We ran PBE on Pt2Ru3 (space group I4/mmm) (+0.8% biaxial strain in the (001) plane) and found that its relative change in the (001) interplanar spacing is -0.759 %.
We ran HSE06@PBE on CsAlO$_{2}$ (cesium aluminate) (space group Fd-3m) (+2% equibiaxial strain in (001), other strain components zero) and found that its theoretical bandgap energy is 5.87 eV.
We ran revPBE on Si$_{5}$Ge$_{3}$ (space group P-43m) (-1.2% (111) biaxial strain) and found that its theoretical bandgap energy is 0.51 eV.
When Sn2Si4CGe5 (space group Cm) is calculated with PET-MAD-S 1.6 (machine-learned potential) (remark: without LO-TO splitting), the ω$_{max}$(Γ) is 565 cm-1.
We ran PBE0 on NdOBr (neodymium oxybromide) (space group Cmme) (+1.5% [100] uniaxial strain) and found that its theoretical bandgap energy is 5.22 eV.
When high cristobalite (silica) is calculated with PBEsol (remark: doubtful), the harmonic average of the effective mass of holes over crystal directions is 1.547 m_0.
When Ge$_{3}$SiO$_{8}$ (space group P2/m) (-1.6% [001] uniaxial strain) is calculated with rigid-ion Morse (force field), the V/N is 9.1 Å3/atom.
When delafossite silver aluminate (space group R-3m) (-3.6% [0001] uniaxial strain) is calculated with HSE06@PBE, the theoretical direct gap E$_{g}$,dir is 4.062 eV.
We ran PBE on MoC (molybdenum monocarbide) (space group P6$_{3}$/mmc) and found that its density ρ is 8.551 g/cm^3, its ⟨d$_{NN}$⟩ is 2.205 Å, its lattice parameter a is 2.913 Å, its cell length c is 5.707 Å and its mean C-site bond distance (CN = 6) is 2.205 Å. As measured, MoC (γ, hexagonal, P-6m2) has a density of 8.7 g/cm³.
We ran r2SCAN on Sr$_{2}$HfTiO$_{6}$ (space group Amm2) (+1.5% (001) biaxial strain) and found that its distance from O to its farthest first-shell neighbor is 2.098 Å and its relative change in the (001) interplanar spacing is -1.040 %.
We ran PBE+U on Rb2Co3HfF12 (space group R-3m) and found that its V/N is 17.4 Å3/atom.
We ran PET-OMat-S (machine-learned potential) on CsSrCl$_{3}$ (cesium strontium chloride) (space group P1) (remark: doubtful; without LO-TO splitting) and found that its ω$_{max}$(Γ) is 221 cm-1.
When GeSi$_{3}$C$_{6}$ (space group Cm) (+2.4% equibiaxial strain in (010), other strain components zero) is calculated with r²SCAN+D3(BJ), the density of states within about 0.2 eV of the Fermi energy is 0.119 states/eV per atom.
When MgGeN$_{2}$ (magnesium germanium nitride) (space group R3m) (-0.8% (0001) biaxial strain) is calculated with r2SCAN (remark: without LO-TO splitting), the ω$_{max}$(Γ) is 845 cm-1.
When ScInN2 (space group R-3m) (+1.5% uniaxial strain along [1-100]) is calculated with PBE (remark: doubtful), the electron effective mass is 0.71 m_0.
We ran PBE on ZrSiC$_{2}$ (space group P3m1) (remark: without LO-TO splitting) and found that its ω$_{max}$(Γ) is 828 cm-1.
When Mn$_{2}$CoCuSb$_{2}$ (space group P-4m2) (-1.5% (100) biaxial strain) is calculated with PBEsol, the density of states within about 0.2 eV of the Fermi energy is 0.291 states/eV per atom, the spin polarization near the Fermi level is 81.14 %, the largest atomic spin magnetic moment is 3.572 Bohr magnetons, the E$_{strained}$ − E$_{unstrained}$ is 4.818 meV per atom and the avg. in-plane stress (+ = tension) is -3.063 GPa.
We ran PBEsol on Y$_{2}$HfTiO$_{7}$ (space group Cm) and found that its lattice parameter a is 6.745 Å, its b is 9.393 Å, its cell length c is 5.381 Å, its density ρ is 5.110 g/cm^3, its ⟨d$_{NN}$⟩ is 1.940 Å and its interaxial angle β in the conventional cell is 100.3 deg.
When h-boron nitride (space group P6$_{3}$/mmc) (+2% equibiaxial strain in (0001), other strain components zero) is calculated with rev-vdW-DF2, the avg. in-plane stress (+ = tension) is 19.66 GPa.
When GaAl3P4 (space group Cm) is calculated with PBEsol, the V/N is 20.4 Å3/atom.
We ran LDA on GeSi$_{4}$C$_{4}$Sn (space group P3m1) (-1.6% (11-20) biaxial strain) and found that its density of states within about 0.2 eV of the Fermi energy is 0.131 states/eV per atom.
When ZnIn$_{2}$Se$_{4}$ (zinc indium selenide) (space group I-4) (+2.25% equibiaxial strain in (001), other strain components zero) is calculated with r2SCAN, the E$_{strained}$ − E$_{unstrained}$ is 6.394 meV per atom and the avg. in-plane stress (+ = tension) is 1.572 GPa.
We ran PBEsol on Ga$_{4}$Al$_{2}$P$_{5}$As (space group Pmm2) (-1.5% [010] uniaxial strain) and found that its lattice parameter a is 3.881 Å, its b is 3.821 Å, its cell length c is 16.56 Å, its density ρ is 3.805 g/cm^3, its ⟨d$_{NN}$⟩ is 2.360 Å and its shortest center-to-vertex distance in the Ga coordination polyhedron is 2.350 Å.
We ran PET-OMAD-S+D3(BJ) (machine-learned potential) on defect chalcopyrite zinc thiogallate (+1% (001) biaxial strain) and found that its E$_{strained}$ − E$_{unstrained}$ is 0.857 meV per atom and its avg. in-plane stress (+ = tension) is 0.680 GPa.
We ran SevenNet-l3i5 (machine-learned potential) on Ba$_{3}$Ti$_{2}$SnO$_{9}$ (space group P4/mmm) and found that its V/N is 13.6 Å3/atom.
When RuNiSi$_{2}$ (space group P4/mmm) (pressurized to 3 GPa) is calculated with PET-OMat-S (machine-learned potential), the min. optical phonon freq. at Γ (imag. as negative) is 113.8 cm-1.
When VP$_{2}$ (vanadium diphosphide) (space group C2/m) is calculated with PBEsol, the V/N is 13.4 Å3/atom.
When Ti$_{2}$NbVSi$_{4}$ (space group Pmm2) is calculated with PET-OMat-S (machine-learned potential), the E$_{f}$ is -0.40 eV atom⁻¹.
We ran PBEsol on VGe3 (space group Pm-3n) (+1.5% uniaxial strain along [111], other dimensions held) and found that its density of states within about 0.2 eV of the Fermi energy is 0.558 states/eV per atom, its largest atomic spin magnetic moment is 1.332 Bohr magnetons, its E$_{strained}$ − E$_{unstrained}$ is 1.004 meV per atom and its uniaxial stress (tension positive) is 1.482 GPa.
We ran mBJ on Ga3Al3As5Sb (space group Cm) and found that its electron effective mass is 0.16 m_0.
We ran r2SCAN on CaCdGeP$_{2}$ (space group P6$_{3}$mc) and found that its theoretical bandgap energy is 0.19 eV.
We ran MACE-MPA-0 (machine-learned potential) on hcp Mg (space group P63/mmc) (at 8 GPa) and found that its V/N is 19.7 Å3/atom. Experiment gives Mg (P63/mmc) at ambient pressure a volume of 23.79 Å³/atom (diffraction).